First-principles data

Calculations on PbSbAsO6 (P312) (+1% biaxial strain in the (0001) plane) with DFT-PBE yield a computed electronic band gap of 1.79 eV.
Calculations on Zn3MgO4 (#156) (under biaxial strain of +2% in the (0001) plane) with DFT-r2SCAN yield a computed electronic band gap of 1.67 eV. In experiments on Mg0.25Zn0.75O (alloy, wurtzite, P63mc), the band gap is 3.8 eV (film, 300 K, optical absorption).
Calculations on Bi2S (P-3m1) with vdW-DF-cx yield a computed electronic band gap of 0.00 eV.
Calculations on TiAg2Cs2S4 (#132) with DFT-r2SCAN yield a computed electronic band gap of 1.71 eV. Experimentally, TiAg2Cs2S4 (P42/mcm) has a band gap of 2.44 eV (optical absorption).
With PBE0@PBE, we obtain for Zr2HgCdS6 (#155) (under biaxial strain of +1.6% in the (0001) plane) a computed electronic band gap of 2.45 eV.
With DFT-r2SCAN, we obtain for SnHfS2Se2 (#10) (under biaxial strain of +1.5% in the (100) plane) a computed electronic band gap of 0.00 eV.
Calculations on CuH4CoO4 (#2) (+1.6% strain applied along the [100] axis) with DFT-HSE06 yield a computed electronic band gap of 3.17 eV.
With rev-vdW-DF2, we obtain for ZnCdTe2 (#115) a computed electronic band gap of 0.58 eV.
With DFT-PBEsol, we obtain for VEuSe4 (#141) a computed electronic band gap of 0.00 eV.
Calculations on zinc-blende boron monophosphide (#216) with HSE06@PBE yield a computed electronic band gap of 1.96 eV. As measured, it has a band gap of 2.1 eV (zincblende, 300 K).
With DFT (LDA), we obtain for cubic boron nitride a computed electronic band gap of 4.39 eV. In the lab, BN (F-43m) shows a band gap of 6.4 eV (zincblende, 300 K, indirect).
Calculations on Sn4S3Se5 (#8) (under biaxial strain of -4.5% in the (010) plane) with HSE06@PBE yield a computed electronic band gap of 0.70 eV.
Calculations on GaCuPCl (#24) with DFT-PBE yield a computed electronic band gap of 0.89 eV.
With DFT-r2SCAN, we obtain for Al8C3Sn3 (#12) a computed electronic band gap of 0.00 eV.
Calculations on WTiO5 (#31) (under biaxial strain of -1% in the (001) plane) with DFT-PBE yield a computed electronic band gap of 1.07 eV.
Calculations on cubic BaZrO3 (Pm-3m) (-2.25% biaxial strain in the (001) plane) with GW (G0W0@PBEsol) yield a computed electronic band gap of 4.67 eV. Experiment gives unstrained BaZrO3 (perovskite, Pm-3m) a band gap of 5.0 eV (powder, optical spectroscopy).
With GW (G0W0@PBE), we obtain for Ti2CaPbO6 (#123) a computed electronic band gap of 3.15 eV.
Calculations on Ca3ZnO4 (Pm-3m) with DFT-r2SCAN yield a computed electronic band gap of 1.67 eV.
With DFT-PBE, we obtain for Ta2LiAgO6 (#65) (under 2 GPa pressure) a computed electronic band gap of 1.59 eV.
Calculations on Al2AsP (P3m1) with DFT-HSE06 yield a computed electronic band gap of 2.41 eV.
With HSE06@PBE, we obtain for Ta2LiCsO6 (#160) a computed electronic band gap of 4.48 eV.
Calculations on arsenic(V) fluoride (#87) (biaxially strained by +1.6% in the (001) plane, cell otherwise fixed) with DFT (LDA) yield a computed electronic band gap of 4.16 eV.
Calculations on V2S2SeTe (P3m1) with rev-vdW-DF2 yield a computed electronic band gap of 0.00 eV.
Calculations on AlIn4N5 (#160) with rev-vdW-DF2 yield a computed electronic band gap of 0.00 eV.